rammelsbergite (NiAs2): theory against experiment

### Density
| source | value | notes |
|---|---|---|
| lab | 7.1 g/cm³ | rammelsbergite |
| lab | 7.091 g/cm³ | rammelsbergite, 300 K |
| lab | 7.09 g/cm³ | marcasite, from X-ray cell |
| lab | 7.088 g/cm³ | rammelsbergite, 299 K, X-ray cell volume |
| DFT (PBEsol) | 7.219 g/cm³ | calculated |
| r2SCAN meta-GGA | 7.1 g/cm³ | calculated |
| DFT (PBE) | 6.91 g/cm³ | calculated |
| r²SCAN+rVV10 | 7.17 g/cm³ | calculated |
| DFT-LDA | 7.406 g/cm³ | calculated |

### Band gap
| source | value | notes |
|---|---|---|
| lab | 0.05 eV | β, rammelsbergite, marcasite type, ceramic, thermal gap, approximate, from data at 400-500 K, resistivity vs temperature |
| DFT (PBE) | 0.00 eV | calculated |
| LDA+SOC | 0.00 eV | calculated |
| HSE06 hybrid DFT | 0.00 eV | calculated |
| WC | 0.00 eV | calculated |
| mBEEF | 0.00 eV | calculated |
| PBEsol+DMFT | 0.00 eV | calculated |
| WC+SOC | 0.00 eV | calculated |
| TM | 0.00 eV | calculated |
| DFT-LDA | 0.00 eV | calculated |
| LDA (VWN) | 0.00 eV | calculated |
| r2SCAN meta-GGA | 0.00 eV | calculated |
| DFT (PBEsol) | 0.00 eV | calculated |
| RPBE | 0.00 eV | calculated |
| rev-vdW-DF2 | 0.00 eV | calculated |

### Volume
| source | value | notes |
|---|---|---|
| lab | 16.29 Å³/atom | diffraction |
| RPBE | 17.11 Å³/atom | calculated |
| PET-MAD-S 1.6 (machine-learned potential) | 16.31 Å³/atom | calculated |
| DFT (PBE) | 16.71 Å³/atom | calculated |
| TM | 15.89 Å³/atom | calculated |
| PET-OMAD-S (machine-learned potential) | 16.07 Å³/atom | calculated |
| r²SCAN+rVV10 | 16.1 Å³/atom | calculated |
| MACE-MPA-0 (machine-learned potential) | 16.63 Å³/atom | calculated |
| r2SCAN meta-GGA | 16.26 Å³/atom | calculated |
| PET-OMat-S (machine-learned potential) | 16.57 Å³/atom | calculated |
| revPBE | 17.37 Å³/atom | calculated |
| WC | 16.36 Å³/atom | calculated |
| mBEEF | 15.81 Å³/atom | calculated |
| DFT-LDA | 15.68 Å³/atom | calculated |
| DFT (PBEsol) | 15.99 Å³/atom | calculated |